Computed values

* ZrNiCuAl (No. 187): PBEsol transverse sound velocity v_t of the polycrystalline aggregate 3.205 km s⁻¹, Debye temperature from elastic constants 435.7 K
* Sc2MnAgC (No. 123), +1.5% uniaxial strain along [001], other dimensions held: PBEsol N(E) within ~0.4 eV of E_F 0.706 states/eV per atom, largest normal-mode wavenumber at the simulation cell's Brillouin-zone center 707.4 cm-1, maximum atom-resolved spin moment 2.237 μB, energy difference ΔE with respect to the unstrained lattice 2.497 meV per atom, uniaxial stress σ (positive in tension) 3.705 GPa
* Mo3S3Se2Te (P3m1): rVV10 bulk elastic modulus 52 GPa
* BeHgZn2Te4 (No. 115): HSE06 (remark: without LO-TO splitting) highest-frequency Γ mode without LO–TO splitting 451 cm-1
* Ca2HfZrAs4 (No. 10): HSE06 N(E) within ~0.2 eV of E_F 0.082 states/eV per atom, VRH shear modulus G 53.44 GPa, modulus of elasticity (Hill average) 130.1 GPa, Poisson's ratio (Voigt–Reuss–Hill average) 0.218, polycrystalline longitudinal sound velocity 5.015 km s⁻¹, transverse sound velocity v_t of the polycrystalline aggregate 3.013 km s⁻¹
* GaAl3As4 (No. 156): rev-vdW-DF2 volume per atom 23 Å3/atom
* SnZnS2 (P63mc): r2SCAN+rVV10 (remark: without LO-TO splitting) highest-frequency Γ mode without LO–TO splitting 346 cm-1
* SnSi6C (Pm), -2.25% biaxial strain in the (100) plane, other dimensions held: PET-OMat-S (machine-learned potential) (remark: without LO-TO splitting) highest-frequency Γ mode without LO–TO splitting 739 cm-1
* SrMg2PtIn (No. 107): r2SCAN+SOC computed electronic band gap 0.0 eV
* Ga5NAs4 (I-4): MACE-MPA-0 (machine-learned potential) VRH shear modulus G 33.41 GPa, modulus of elasticity (Hill average) 85.60 GPa, elastic stiffness constant C11 103.6 GPa, elastic stiffness constant C12 42.83 GPa, elastic stiffness constant C13 50.01 GPa, elastic stiffness constant C33 93.30 GPa
* AlB2-type CrB2, +0.75% biaxial strain in the (11-20) plane: SOGGA magnetic moment 0.2 μB per atom
* HfMg5 (No. 10): r²SCAN volume per atom 22 Å3/atom
* Hg2Zn4TeSSe4 (C2): PET-MAD-S 1.6 (machine-learned potential) (remark: without LO-TO splitting) highest-frequency Γ mode without LO–TO splitting 284 cm-1
* Au3PS4 (No. 215): PET-OMAD-S (machine-learned potential) (remark: without LO-TO splitting) highest-frequency Γ mode without LO–TO splitting 425 cm-1
* MgPt3O8 (No. 166): r2SCAN+D3(BJ) volume per atom 12 Å3/atom
* VSb2 (I4/mcm), -1% biaxial strain in the (110) plane: HISS N(E) within ~0.2 eV of E_F 0.362 states/eV per atom, energy difference ΔE with respect to the unstrained lattice 3.477 meV per atom, average in-plane stress (σ_xx + σ_yy)/2 (tensile > 0) -2.953 GPa
* BiCuSeO (No. 129), -0.75% biaxial strain in the (001) plane: r²SCAN volume per atom 17 Å3/atom
* CaAg2In (No. 123): PBEsol N(E) within ~0.2 eV of E_F 0.464 states/eV per atom, VRH shear modulus G 21.75 GPa, modulus of elasticity (Hill average) 58.20 GPa, elastic stiffness constant C11 88.18 GPa, elastic stiffness constant C12 40.85 GPa, elastic stiffness constant C13 51.37 GPa
* InAl2P2As (No. 156), +4.5% biaxial strain in the (10-10) plane, other dimensions held: GFN1-xTB (tight binding) energy difference ΔE with respect to the unstrained lattice 40.59 meV per atom, average in-plane stress (σ_xx + σ_yy)/2 (tensile > 0) 5.663 GPa
* RbTaF6 (No. 225): PBEsol mean clamped-ion dielectric constant 1.722, static refractive index n(0) averaged over directions 1.312, optical anisotropy Δn (n_e − n_o) 0.000, softest optical mode frequency at q = 0 (negative if unstable) 19.94 cm-1
* PdCu4Sn (No. 216): HSE06 volume per atom 14 Å3/atom
* MgHg2Zn3S6 (No. 156): r2SCAN+D4 volume per atom 22 Å3/atom
* TiMnAu4 (No. 65): LDA (VWN) magnetic moment 0.7 μB per atom
* cubic KZnF3, +3% biaxial strain in the (001) plane: PET-OMAD-S (machine-learned potential) volume per atom 14 Å3/atom; vs lab value: unstrained KZnF3 (Pm-3m): volume 13.29 Å³/atom (diffraction)